Computed values

TlCl (thallium chloride) (Pm-3m) / HSE06 (remark: without LO-TO splitting) / highest Γ-point phonon frequency: 22 1/cm; vs measured: zone-centre TO phonon = 63 cm⁻¹ (infrared reflectivity oscillator fit)
monoclinic lanthanum vanadate / HSE06 (remark: without LO-TO splitting) / highest Γ-point phonon frequency: 920 1/cm; vs measured: highest zone-centre phonon = 882 cm⁻¹ (single crystal, polarized Raman)
Mg2Si (magnesium silicide) (Fm-3m) / HSEsol (remark: without LO-TO splitting) / highest Γ-point phonon frequency: 286 1/cm; vs measured: highest zone-centre phonon = 266.9 cm⁻¹ (300 K, infrared-active TO mode)
KCl (potassium chloride) / vdW-DF-cx (remark: without LO-TO splitting) / highest Γ-point phonon frequency: 139 1/cm; vs measured: highest zone-centre phonon = 145.4 cm⁻¹
rock-salt lithium bromide / PET-MAD, harmonic, on a structure that the potential relaxed and DFT didn't (remark: without LO-TO splitting) / highest Γ-point phonon frequency: 158 1/cm; vs measured: LiBr (Fm-3m): highest zone-centre phonon = 170 cm⁻¹ (film, far-infrared transmission)
rock-salt cadmium oxide / vdW-DF-cx (remark: without LO-TO splitting) / highest Γ-point phonon frequency: 260 1/cm; vs measured: highest zone-centre phonon = 262 cm⁻¹ (rocksalt, infrared measurements)
ZrSiS (P4/nmm) / PBE+D3 (remark: without LO-TO splitting) / highest Γ-point phonon frequency: 366 1/cm; vs measured: highest zone-centre phonon = 347 cm⁻¹ (tetragonal PbFCl-type, single crystal, 300 K, Raman spectroscopy)
211 MAX phase vanadium aluminum carbide / PET-MAD, harmonic, on a structure that the potential relaxed and DFT didn't (remark: without LO-TO splitting) / highest Γ-point phonon frequency: 698 1/cm
rock-salt manganese(II) oxide (Fm-3m) / HSEsol (remark: without LO-TO splitting) / highest Γ-point phonon frequency: 259 1/cm; vs measured: highest zone-centre phonon = 293.6 cm⁻¹ (rhombohedrally distorted rock salt, type-II antiferromagnetic, single crystal, 4.3 K, inelastic neutron scattering)
ceria (CeO2) / LAK (remark: without LO-TO splitting) / highest Γ-point phonon frequency: 420 1/cm; vs measured: highest zone-centre phonon = 465 cm⁻¹ (fluorite)
Cs2HfF6 (P-3m1) / HSE06 (remark: without LO-TO splitting) / highest Γ-point phonon frequency: 579 1/cm
rock-salt strontium sulfide (Fm-3m) / rev-vdW-DF2 (remark: without LO-TO splitting) / highest Γ-point phonon frequency: 186 1/cm; vs measured: zone-centre TO phonon = 194 cm⁻¹ (NaCl type)
NiO (nickel oxide) (Fm-3m) / vdW-DF-cx (remark: without LO-TO splitting) / highest Γ-point phonon frequency: 364 1/cm; vs measured: highest zone-centre phonon = 399 cm⁻¹ (at room temperature, by infrared reflectivity, on a single crystal)
zero-dimensional perovskite tetracesium lead hexabromide (R-3c) / PBEsol, harmonic, on the crystal relaxed again in that (remark: without LO-TO splitting) / highest Γ-point phonon frequency: 122 1/cm; vs measured: Cs4PbBr6 (R-3c): highest zone-centre phonon = 126 cm⁻¹ (film, Raman spectroscopy)
zinc-blende boron nitride / vdW-DF2 (remark: without LO-TO splitting) / highest Γ-point phonon frequency: 978 1/cm; vs measured: highest zone-centre phonon = 1055 cm⁻¹ (zinc blende, UV Raman)
scheelite-type calcium molybdate (I4_1/a) / vdW-DF-cx (remark: without LO-TO splitting) / highest Γ-point phonon frequency: 871 1/cm; vs measured: highest zone-centre phonon = 877 cm⁻¹ (Raman spectroscopy)
cubic perovskite rubidium cobalt fluoride / vdW-DF2 (remark: without LO-TO splitting) / highest Γ-point phonon frequency: 339 1/cm; vs measured: highest zone-centre phonon = 372.6 cm⁻¹ (infrared reflectivity fit)
rock-salt NaCl (Fm-3m) / rev-vdW-DF2 (remark: without LO-TO splitting) / highest Γ-point phonon frequency: 171 1/cm; vs measured: NaCl (Fm-3m): highest zone-centre phonon = 164 cm⁻¹ (film, far-infrared transmission)
rutile SnO2 (P42/mnm) / revPBE+D3 (remark: without LO-TO splitting) / highest Γ-point phonon frequency: 732 1/cm; vs measured: highest zone-centre phonon = 776 cm⁻¹ (rutile, B2g Raman)
tetragonal bismuth oxyiodide / optB88-vdW (remark: without LO-TO splitting) / highest Γ-point phonon frequency: 423 1/cm
wulfenite (lead molybdate) (I4_1/a) / PBE+D3 (remark: D3 may have made this false; without LO-TO splitting) / highest Γ-point phonon frequency: 862 1/cm; vs measured: highest zone-centre phonon = 866 cm⁻¹ (powder, Raman)
ZnCo2O4 (zinc cobaltite) (Fd-3m) / PBEsol (remark: without LO-TO splitting) / highest Γ-point phonon frequency: 698 1/cm; vs measured: ZnCo2O4 (spinel, Fd-3m): highest zone-centre phonon = 686.31 cm⁻¹ (A1g, highest Raman mode, cation-disordered electrodeposited film, Raman spectroscopy)
Ge (germanium) / r2SCAN+D3 (remark: without LO-TO splitting) / highest Γ-point phonon frequency: 301 1/cm; vs measured: highest zone-centre phonon = 300.6 cm⁻¹ (diamond, Raman)
ZrS3 (P21/m) / revTPSS (remark: it relaxed far from the starting structure; without LO-TO splitting) / highest Γ-point phonon frequency: 521 1/cm; vs measured: highest zone-centre phonon = 527 cm⁻¹ (monoclinic ZrS3 type, Raman spectroscopy)